First-principles data

At the HSE06 hybrid DFT level, C1 Hf1 N3 Zr3 (#156) (remark: doubtful: it includes the strain energy of another functional's geometry) shows an E_form of -1.55 eV atom⁻¹.
At the r²SCAN+rVV10 level, ordered YAl0.5In0.5Cl4 (#2) (remark: doubtful) shows an average electron effective mass of 0.96 m_e.
At the r2SCAN meta-GGA level, Cu1 In1 Ru1 (#129) shows a cell volume per atom of 15.1 Å3/atom.
According to HSE06 hybrid DFT, Si1 Zr1 (#11) has a cell volume per atom of 17.4 Å3/atom. As measured, Si1 Zr1 (Cmcm) has a volume of 17.49 Å³/atom (diffraction).
According to GGA-PBEsol, C2 Hf1 W2 (#71) has a D(E) averaged from about 0.2 eV below to about 0.2 eV above E_F of 0.504 states/eV per atom, a modulus of rigidity (Hill average) of 129.1 GPa, a Hill-averaged Young's modulus of 327.1 GPa, a VRH Poisson's ratio of 0.267, a longitudinal sound velocity v_l (polycrystalline) of 5.195 km/s and a polycrystalline shear wave velocity of 2.928 km/s.
According to PET-OMAD-S (machine-learned potential), TlSiP (R3m) (remark: without LO-TO splitting) has a maximum zone-center phonon frequency (no LO-TO splitting) of 448 1/cm.
According to PET-MAD-S 1.6 (machine-learned potential), Nb1 Ti1 Zn2 (#123) (-1% uniaxial strain along [100]) has a lowest Γ-point phonon frequency excluding acoustic modes (imaginary reported as negative) of 162.1 1/cm.
According to HISS, C2 Cu1 N3 (#63) (-1% biaxial strain in the (010) plane) has a calculated smallest valence-to-conduction band gap at the same k-point of 4.716 eV.
At the r²SCAN+D3(BJ)-ATM level, Ba2 Cu2 S1 Se1 Te1 (#8) (+2% biaxial strain in the (001) plane, other dimensions held) shows a calculated smallest valence-to-conduction band gap at the same k-point of 1.273 eV.
According to DD-RSH-CAM, ordered MgS0.5Se0.5 (#122) has a calculated VBM–CBM gap of 4.68 eV.
According to HSE06 hybrid DFT, C1 Cd1 N2 (#166) (+3.6% shear strain between [11-20] and [1-100]) (remark: without LO-TO splitting) has a maximum zone-center phonon frequency (no LO-TO splitting) of 2058 1/cm.
At the GGA-PBEsol level, Au3BiSe4 (I-42m) shows a single-crystal elastic constant C33 of 70.79 GPa, a single-crystal elastic constant C44 of 14.08 GPa, a max. Γ phonon freq. (computed cell) of 176.1 1/cm, a VRH Poisson's ratio of 0.436, a longitudinal sound velocity v_l (polycrystalline) of 3.023 km/s and a polycrystalline shear wave velocity of 1.019 km/s.
At the WC level, ordered Mg0.25Zn0.75SiAs2 (#1) shows a calculated smallest valence-to-conduction band gap at the same k-point of 0.974 eV.
At the PET-OMAD-S+D3(BJ) (machine-learned potential) level, rock salt BaO (#225) (at 8 GPa) shows a cell volume per atom of 18.6 Å3/atom.
According to GGA-PBEsol, In3 La1 Pt1 (#107) has a D(E) averaged from about 0.2 eV below to about 0.2 eV above E_F of 0.495 states/eV per atom, a direction-averaged Drude plasma frequency of 4.521 eV, an ω_p (basal plane) of 4.824 eV, a Drude ħω_p (c-axis component) of 3.843 eV, a bulk resistivity × MFP, directional mean of 15.89 10⁻¹⁶ Ω m² and an in-plane ρλ product of 14.09 10⁻¹⁶ Ω m².
According to rVV10, Hf1 Se1 Te1 (#12) (-1.5% biaxial strain in the (100) plane) has a D(E) averaged from about 0.2 eV below to about 0.2 eV above E_F of 0.151 states/eV per atom, a strain energy of 4.119 meV per atom and an average in-plane stress (σ_xx + σ_yy)/2 (tensile > 0) of -1.507 GPa.